Within PBEsol, InScO₃ (#155) (external pressure of 2 GPa) is found to have a volume of 12 Å³ per atom.
Within PBEsol, YSc2Al2N5 (R3m) (at 6 GPa) is found to have a theoretical band gap of 0.2 eV.
Within HSEsol, Pb2ScNbO6 (Pmm2) is found to have a theoretical smallest direct gap of 3.488 eV. Experimentally, Pb2ScNbO6 (alloy, Pm-3m) has a band gap of 3.2 eV (optical absorption edge).
Within SevenNet-0 (machine-learned potential), fluorite-type tin(IV) oxide (#225) is found to have a shear modulus (Hill average) of 58.56 GPa, a Young's modulus (Hill average) of 159.6 GPa, an elastic constant C11 of 435.6 GPa, an elastic constant C12 of 72.61 GPa, an elastic constant C44 of 20.72 GPa and a Poisson's ratio (Hill average) of 0.363. Experimentally, SnO2 (P42/mnm) has a shear modulus of 101.7 GPa, a Young's modulus of 263 GPa (298 K) and a Poisson's ratio of 0.29 (298 K).
Within HSE06, PbZnSSe (P3m1) is found to have a theoretical band gap of 1.3 eV.
Within MS2, zirconium orthogermanate (#31) is found to have a mean electron effective mass of 0.37 electron masses.
ordered Ge₁.₅Si₁.₅N₄ (#6) ((010)-plane biaxial strain: +1.6%, cell clamped out of plane) was studied in LDA, where its mean electron effective mass equals 0.41 electron masses.
Mg₂CaSb₂ (#164) (uniaxial strain ∥ [112̄0]: +1%) was studied in PBE, where its lowest optical phonon at the zone centre (negative if imaginary) equals 74.28 cm⁻¹, its mean electronic relative permittivity equals 10.70 and its long-wavelength refractive index (mean over directions) equals 3.271.
Within LDA, NiPtFeTi (#47) (lattice parameters set to MnFePtNi values) is found to have a net magnetic moment of 0.4 μB per atom.
In₂Cd₃SiO₈ (#8) ((100)-plane biaxial strain: -2%) was studied in PBE, where its lattice constant a equals 18.45 Å, its lattice constant b equals 3.285 Å, its lattice constant c equals 6.243 Å, its density equals 6.382 g/cm³, its mean distance to the nearest neighbour equals 2.012 Å and its shortest distance from In to its first shell of neighbours equals 2.149 Å.
BiMn₂AsO₆ (#36) was studied in PBE+U, where its formation energy equals -1.9 eV per atom.
Within PBE+U, Cr₂Sr₃O₅F₂ (#139) is found to have a largest spin moment on one atom of 2.850 μB.
Within PBE, thallium monochloride (#63) ((100)-plane biaxial strain: +0.5%) is found to have a hole mass (harmonic mean over directions) of 0.467 m_e. Experiment gives unstrained TlCl (Pm-3m) a hole mass of 0.58 m_e (along [100], polaron mass, X point, parallel to 100, cyclotron resonance).
NiCoFe₂ (#47) ((001)-plane biaxial strain: +2%) was studied in LDA, where its net magnetic moment equals 1.3 μB per atom.
Within PBEsol, sodium cobalt oxide (#59) is found to have a net magnetic moment of 0.5 μB per atom.
Cd₂FeDy₄Li (#166) was studied in PBEsol, where its formation energy equals -0.1 eV per atom.
Al₂InN₃ (#36) was studied in PBE0@PBE, where its theoretical smallest direct gap equals 4.125 eV.
M′-neodymium orthotantalate ((010)-plane biaxial strain: -2%) was studied in PBEsol, where its longest distance from Ta to its first shell of neighbours equals 2.150 Å and its strain normal to the (010) plane equals 2.089 %.
silver vanadium trioxide (#227) was studied in r2SCAN, where its Poisson's ratio (Hill average) equals 0.361, its longitudinal speed of sound in a polycrystal equals 6.338 km/s, its transverse speed of sound in a polycrystal equals 2.953 km/s and its elastic Debye temperature equals 432.6 K.
Within LDA, a 2D sheet of ordered Ge₀.₅Sn₀.₅Se₂ (in-plane ε_xx = ε_yy = +2.4%) is found to have a mean in-plane stress, positive in tension of 2.037 N/m.
Within PBEsol, ZrBaO₂Se (#123) is found to have a lattice constant a of 4.262 Å, a lattice constant c of 5.302 Å, a density of 5.854 g/cm³, a mean distance to the nearest neighbour of 2.412 Å, a shortest distance from Se to its first shell of neighbours of 2.651 Å and a longest distance from Se to its first shell of neighbours of 2.651 Å.
AlInMn₄C₂ (#187) (lattice parameters set to Ti₄InAlC₂ values) was studied in r2SCAN, where its density of states within about 0.2 eV of the Fermi level equals 0.435 states/eV per atom, its spin polarisation near the Fermi level equals -24.21 % and its largest spin moment on one atom equals 3.107 μB.
Within SCAN, Cd2Sc2InGaO8 (C2/m) is found to have a mean electron effective mass of 0.27 electron masses.
Within PET-OMat-S (machine-learned potential), Mo₂ZrHfSi₂ (#26) ((001)-plane biaxial strain: +0.8%) is found to have a volume of 17 Å³ per atom.